First-principles data

Fe2Hf3Ni (P4/mmm, tetragonal), +3% strain along [100], no Poisson relaxation by DFT-r2SCAN => mean nearest-neighbour distance 2.738 Å, shortest bond length from Fe to its first coordination sphere 2.732 Å, d_max from Fe to its first coordination shell 2.737 Å
Mn2PdGe (P4/mmm) by DFT-r2SCAN => ρ 7.961 g/cm^3, mean nearest-neighbour distance 2.746 Å, lattice parameter a 4.004 Å, c-axis lattice parameter 3.759 Å, mean distance between the palladium site and the 12 closest atoms 2.774 Å
Rb6OTe2 (P-3m1) by DFT-r2SCAN => ρ 3.873 g/cm^3, mean nearest-neighbour distance 2.957 Å, lattice parameter a 7.880 Å, c-axis lattice parameter 6.251 Å, ⟨d_NN⟩ for Rb 2.728 Å
Ag2F8LaSc (I4/mmm, tetragonal) by DFT-r2SCAN => total (electronic + ionic) dielectric constant 11.3
Re2S2SeTe (Imm2, orthorhombic) by DFT-r2SCAN => average bond length from Se to its 3 closest atoms 2.667 Å
NbVW (P-3m1, trigonal), shear strain of +5.4% between the [0001] and [1-100] directions by DFT-HSE06 => density of electronic states g(E) within roughly 0.2 eV on either side of the Fermi level 0.806 states/eV per atom, strain energy E_s 6.014 meV/atom, shear stress 3.177 GPa
tetragonal BTO by DFT-HSE06 => calculated lowest direct bandgap 3.878 eV; vs measured: smallest direct gap 3.05 eV (tetragonal, single crystal, 298 K, from k^2 extrapolation, optical absorption edge)
AuBa4Zn (P4/mmm, tetragonal), in the unit cell of Ba4CuZn by DFT-r2SCAN (remark: without LO-TO splitting) => top zone-centre optical mode 108 cm-1
CaZn3SSe3 (P3m1) by PBEsol+D3(BJ) (remark: doubtful: it includes the strain energy of another functional's geometry) => formation energy per atom -0.85 eV atom⁻¹
Ga3Ge2PdSc3 (P-62m, hexagonal) by LAK => average volume per atom 18.0 A^3/atom
BeTe (F-43m), -0.75% uniaxial strain along [110] by DFT-r2SCAN (remark: without LO-TO splitting) => top zone-centre optical mode 462 cm-1; vs measured: BeTe (F-43m): highest zone-centre phonon 461 cm⁻¹ (film, Raman scattering)
AuPt5 (P4/mmm, tetragonal), at p = 10 GPa by DFT-HSE06 => average volume per atom 15.0 A^3/atom
AuNbZr2 (P4/mmm, tetragonal) by DFT (LDA) => lowest zone-center optical phonon frequency (negative if imaginary) 108.5 cm-1
Mg2O6TiZr (C2/m, monoclinic) by SevenNet-0 (machine-learned potential) (remark: without LO-TO splitting) => top zone-centre optical mode 762 cm-1
HfS2 (P63mc) by rVV10 => lowest zone-center optical phonon frequency (negative if imaginary) 18.71 cm-1
silicon carbide (Cmmm, orthorhombic), (001) plane strained biaxially by +0.8% by SCAN+rVV10 => strain energy E_s 1.614 meV/atom, average in-plane normal stress (+ tensile, − compressive) 2.319 GPa
vanadium aluminum carbide MAX phase (P63/mmc, hexagonal), (10-10) plane strained biaxially by -1% by DFT-r2SCAN => density of electronic states g(E) within roughly 0.2 eV on either side of the Fermi level 0.533 states/eV per atom, strain energy E_s 2.959 meV/atom, average in-plane normal stress (+ tensile, − compressive) -4.142 GPa
LaRhGa3 (I4mm) by r²SCAN+rVV10+SOC => density of electronic states g(E) within roughly 0.2 eV on either side of the Fermi level 0.549 states/eV per atom
STeTl (P1, triclinic), (001) plane strained biaxially by +0.75% by DFT-r2SCAN => lowest zone-center optical phonon frequency (negative if imaginary) 32.80 cm-1
Al4In3P7 (R3m, rhombohedral) by DFT-r2SCAN (remark: without LO-TO splitting) => top zone-centre optical mode 471 cm-1
AlPt6Ta (P4/mmm, tetragonal) by DFT-PBEsol => ρ 19.05 g/cm^3, mean nearest-neighbour distance 2.761 Å, lattice parameter a 3.923 Å, c-axis lattice parameter 7.807 Å, mean distance between the platinum site and the 12 closest atoms 2.770 Å
Cu2MoTi3 (P4/mmm, tetragonal) by DFT-r2SCAN => density of electronic states g(E) within roughly 0.4 eV on either side of the Fermi level 1.071 states/eV per atom
BiNiY (P63/mmc, hexagonal) by mBEEF => calculated band gap 0.00 eV
O4ScY (Cm, monoclinic) by OFR2 (remark: doubtful) => m_h* (harmonic average over directions) 1.906 m_e
Pd5PtSn2 (I4/mmm, tetragonal) by DFT-r2SCAN => average volume per atom 16.1 A^3/atom
Nb3Zn (Pm-3n) by WC => average volume per atom 16.7 A^3/atom
cubic potassium zinc fluoride by DFT-HSE06 => calculated band gap 6.26 eV
palladium(II) selenide (P42/mmc, tetragonal), at p = 3 GPa by DFT-PBEsol => average volume per atom 20.7 A^3/atom; vs measured: PdSe (P42/mbc) at ambient pressure: volume 19.50 Å³/atom (153 K, diffraction)
GeSi7 (I-42m, tetragonal) by DFT-r2SCAN => average volume per atom 20.4 A^3/atom
NaLi2AgI4 (I-42m), -4.5% uniaxial strain along [110] by TPSSh => calculated band gap 4.02 eV
AuHfZn2 (Immm, orthorhombic) by DFT-PBEsol => average volume per atom 15.9 A^3/atom
AsAuSr2 (Fm-3m, cubic) by PET-OMat-S (machine-learned potential) => average volume per atom 28.3 A^3/atom